Crystal, Symmetry, System, measured, Functional, Remark, Result
orthorhombic TaTi, "Cmmm, #65", +2% (001) biaxial strain, -, SevenNet-0 (machine-learned potential), without LO-TO splitting, top zone-centre optical mode 140 cm⁻¹
tetragonal Cl5KSn2, "I4/mcm, #140", at 4 gigapascals, -, DFT-PBE, without LO-TO splitting, top zone-centre optical mode 234 cm⁻¹
marcasite iron(II) disulfide, "Pnnm, #58", -1% (001) biaxial strain, -, hybrid DFT (HSE06), -, computed VBM–CBM gap 2.23 eV
trigonal AlAs3Ga2, "P3m1, #156", in the unit cell of Ga2AlP3, -, DFT (LDA), -, avg. NN distance r_NN 2.341 angstrom; average As-site bond length (4 nearest neighbors) 2.343 angstrom
FeSe, P4/nmm, -1.5% uniaxial strain along [110], -, optB88-vdW, doubtful, DOS within ~0.2 eV of E_F 0.818 states/eV per atom; average Fermi velocity 2.273 10⁵ m/s; stress along the uniaxial loading direction (positive for tension) -2.225 GPa
orthorhombic MgO3Zn2, "Cmc21, #36", +1.5% (001) biaxial strain, -, rigid-ion Morse (force field), -, E(ε) − E(0) 2.289 meV/atom; average in-plane stress (tensile positive) 1.969 GPa
w-boron nitride, -, -, "BN (hexagonal, P63/mmc): band gap 5.8 eV (direct)", GW (G0W0@PBE), -, computed VBM–CBM gap 6.74 eV
Pd2NiPtGe4, Pm, -2.4% biaxial strain in the (001) plane, -, SevenNet-0 (machine-learned potential), -, mean atomic volume 15.7 A^3/atom
rhombohedral C2TaW, "R-3m, #166", -, -, DFT-PBE, -, unit-cell parameter a 3.134 angstrom; c-axis length 15.31 angstrom; calculated density 14.87 g/cm³; avg. NN distance r_NN 2.209 angstrom
Nb3V2CN4, Amm2, -, -, DFT-PBE, -, DOS within ~0.2 eV of E_F 0.424 states/eV per atom
cubic Br3ClNa4, "Pm-3m, #221", -1% (001) biaxial strain, -, DFT (r2SCAN), doubtful, lattice strain perpendicular to the (001) planes 0.208 %
tetragonal GeN8Si5, "I-4, #82", -, -, PBE+D3(BJ), doubtful: it includes the strain energy of another functional's geometry, formation enthalpy -0.95 eV per atom
trigonal HgS4Zn3, "P3m1, #156", +0.75% (0001) biaxial strain, -, DFT-PBE, without LO-TO splitting, top zone-centre optical mode 318 cm⁻¹
rhombohedral BiPt2SbY2, "R3m, #160", -, -, MACE-MPA-0 (machine-learned potential), -, mean atomic volume 24.7 A^3/atom
cubic perovskite yttrium orthoaluminate, "Pm-3m, #221", -, -, TPSS, -, computed VBM–CBM gap 2.97 eV
O3-sodium chromite, -, -, -, DFT-PBE, not the ground state, computed VBM–CBM gap 1.34 eV
Hf2Au, I4/mmm, -, -, DFT-PBE, -, min. optical phonon freq. at Γ (imag. as negative) 87.78 cm⁻¹
zinc-blende ZnS, "F-43m, #216", at 4 gigapascals, ZnS (F-43m) at ambient pressure: volume 19.84 Å³/atom (diffraction), DFT-PBE, -, mean atomic volume 19.2 A^3/atom
Al2NP, Pmn21, -, -, PET-OMat-S (machine-learned potential), -, mean atomic volume 14.9 A^3/atom
tr6-calcium disilicide, -, -, -, DFT-PBEsol, -, bulk elastic modulus 66 GPa
tetragonal CdO2Pb, "P4mm, #99", at 1.5 gigapascals, -, rev-vdW-DF2, -, average electron effective mass 0.64 m_e
rutile tungsten dioxide, "P42/mnm, #136", -, -, DFT-PBEsol, -, DOS within ~0.2 eV of E_F 0.265 states/eV per atom
cubic CeLaMg2, "Fm-3m, #225", +1% (001) biaxial strain, -, DFT-PBEsol, -, mean atomic volume 28.7 A^3/atom
cubic PbSb, "Fm-3m, #225", -, -, PET-OMat-S (machine-learned potential), -, bulk elastic modulus 37 GPa